DFT results

chalcopyrite ZnSnAs2; DFT-r2SCAN; electric field gradient Vzz at the As site: -16.50 10²¹ V/m²; ηQ(As): 0.59; ⁷⁵As nuclear quadrupole resonance (NQR) frequency: 65.5 MHz; ⁷⁵As quadrupolar coupling constant CQ: 124.1 MHz
CsI2F in P4/mmm; r2SCAN+rVV10; wavenumber of the lowest optical phonon at the Γ point: -39 cm⁻¹; highest Γ-point phonon frequency including LO–TO splitting: 285 cm⁻¹
ZrCu2Si2 in I4/mmm; DFT-r2SCAN; net magnetization: 0.00 μB per atom
Rb2PbO3 in Cmc21; DD-r2SCANH with spin-orbit coupling; theoretical band-gap energy: 4.01 eV
Ag2MoO4 in Fd-3m; DFT-r2SCAN; G-modulus: 11 GPa; Young's modulus E: 32 GPa
HfTeO5(110) surface in C2/c; DFT-r2SCAN (remark: may be polar); γ_surf: 1.40 J m⁻²
ScNbNi2Ge2 in R3m; derived from AMSET without the carriers' screening of phonons (r2SCAN's bands fitted to HSE06's, with spin-orbit coupling), and from the phonons' Boltzmann equation (r2SCAN); p-type zT_max at 600 K with κ_lat extrapolated from 300 K: 0.356
Bi3Se4(0001) surface in R-3m; r2SCAN+rVV10; WF: 4.68 eV
Ti2VO4 in C2/c, temperature: 300; r2SCAN+U (remark: without scattering by spins); lattice thermal conductivity along the most conductive direction at 300 K (BTE, r2SCAN+U): 11.76 W m⁻¹ K⁻¹; average lattice thermal conductivity of the isotopically pure crystal at 300 K (BTE, r2SCAN+U): 11.22 W m⁻¹ K⁻¹; a-axis lattice thermal conductivity κ_lat at 300 K (r2SCAN+U, phonon BTE): 10.57 W m⁻¹ K⁻¹; b-axis κL at 300 K from the phonon BTE with r2SCAN+U: 11.47 W m⁻¹ K⁻¹; κL along c at 300 K (r2SCAN+U, phonon BTE): 10.37 W m⁻¹ K⁻¹
Na2ZnSnO4 in P2/m; DFT-r2SCAN; net magnetization: 0.00 μB per atom
tsumoite (BiTe); r2SCAN+rVV10; volume: 34.9 A^3/atom; vs measured: volume = 33.94 Å³/atom (diffraction)
Cu2CdSiSe4 in Pmn21; DFT-HSE06; theoretical Eg^dir: 1.57 eV
MgAl2SiN4 in Pmn21; DFT-r2SCAN; r2SCAN high-frequency relative permittivity: 4.14
AgScS2 in P-3m1; DFT-r2SCAN; net magnetization: 0.00 μB per atom
RbZn(SO4)Cl in P21/c; DFT-r2SCAN; bulk modulus B: 20 GPa
EuRhIn2 in Cmcm; DFT-r2SCAN; net magnetization: 1.73 μB per atom
ordered MgTe0.8S0.2 in I-4m2; AMSET without the carriers' screening of phonons (r2SCAN's bands fitted to HSE06's, with spin-orbit coupling); Fröhlich scattering fraction for electrons in the impurity-free crystal at 600 K: 96 %; thermoelectric power factor (PF) anisotropy ratio, best/worst axis, with electron doping optimised for the best axis (AMSET, T = 600 K): 1.8; maximum n-type power factor along the best axis at 600 K (AMSET): 2.7 μW/(cm K²); electrical conductivity at an electron concentration of 10¹⁹ cm⁻³ and 600 K (AMSET): 53 S/cm; AMSET carrier mobility at an n-type doping level of 10¹⁹ cm⁻³ and T = 600 K: 33 cm²/Vs
Ca5Ga2As6 in Pbam; r2SCAN+rVV10; volume: 23.5 A^3/atom; vs measured: volume = 23.90 Å³/atom (diffraction)
InAsTe3 in P21/m; DFT-HSE06; theoretical Eg^dir: 0.25 eV; theoretical electronic band gap Eg with SOC included: 0.25 eV; calculated density: 4.34 g/cm³; energy above the lowest-energy combination of other phases: 100 meV per atom
ScHf(100) surface in Pmma; DFT-r2SCAN; γ_surf: 1.68 J m⁻²
9R Li in R-3m; optB86b-vdW; net magnetization: 0.00 μB per atom
NH4Cu(HSeO3)2Cl in P212121; r2SCAN+U; volume: 11.6 A^3/atom
Y2AsBr2 in P-3m1; DFT-r2SCAN; net magnetization: 0.00 μB per atom
orthorhombic CaTiO3 in Pnma; r2SCAN, of the electrons alone, at long wavelengths; n_max − n_min: 0.013; n: 2.373; vs measured: size of the birefringence = 0.017 (perovskite, at 589 nm), refractive index = 2.38 (perovskite, at 589 nm, mean index)